Calculations on trigonal Pt2S3Se3Zr in P3m1, trigonal with rVV10 yield a formation energy from the elements of -0.76 eV per atom. With MACE-MPA-0 (machine-learned potential), we obtain for cubic Ba4O3 in P-43m, cubic (+3.6% biaxial strain in the (111) plane) a cell volume per atom of 34.3 Å^3/atom. With MS1, we obtain for Cs2ZrCl6 in P-3m1 (+1.5% uniaxial strain along [1-100], other dimensions held) a computed bandgap of 4.17 eV. In the lab, Cs2ZrCl6 (Fm-3m) shows an optical gap of 4.77 eV (nanostructure, UV-visible absorption onset). Calculations on tetragonal AuMgP in P4/nmm, tetragonal with DFT-PBEsol yield a DOS near EF (about ±0.2 eV) of 0.114 states/eV per atom. Calculations on γ-NOTa (+2.4% biaxial strain in the (100) plane, other dimensions held) with DFT-r2SCAN (remark: without LO-TO splitting) yield a highest optical phonon frequency at Γ of 924 cm-1. Experimentally, unstrained NOTa (P21/c) has a highest zone-centre phonon of 835 cm⁻¹ (powder, Raman at ambient conditions). With DFT-r2SCAN, we obtain for hexagonal Ga3Ge2RuSc3 in P-62m, hexagonal a room-temperature resistivity of 53.7 uOhm cm. With HSE06+BSE, we obtain for orthorhombic InTaO4 (indium tantalate) in Cmmm, orthorhombic (+3% shear strain between [010] and [100]) an exciton binding energy (lowest direct state) of 0.610 eV and a refractive index n at 589 nm with electron-hole interaction of 2.207. With DFT-r2SCAN, we obtain for tetragonal Al2MoTi3 in P4/mmm, tetragonal a DOS near EF (about ±0.2 eV) of 0.600 states/eV per atom, a Drude plasma energy ħω_p averaged over directions of 2.577 eV, an intraband plasma frequency ωp (E ∥ ab) of 2.854 eV, an unscreened plasma frequency along c of 1.904 eV, a (ρλ)_avg over directions of 21.17 10⁻¹⁶ Ω m² and a (ρλ)_ab of 17.72 10⁻¹⁶ Ω m². Calculations on Ag3In in P-6m2 with DFT-r2SCAN yield a density of 9.650 g/cm³, an average nearest-neighbour interatomic distance of 2.901 Å, a lattice parameter a of 3.052 Å, a unit-cell parameter c of 9.351 Å and a mean bond length between the In site and its 12 nearest neighbours of 3.017 Å. With DFT-r2SCAN, we obtain for monoclinic CdMgSe2Te2Zn2 in Pm, monoclinic a cell volume per atom of 28.2 Å^3/atom. With DD-RSH-CAM, we obtain for monoclinic Al2KNbO6 in C2/m, monoclinic a computed bandgap of 6.66 eV. With GW (G0W0 from r2SCAN), we obtain for tetragonal Al2CuLiSe4 in I-4, tetragonal a computed bandgap of 2.88 eV.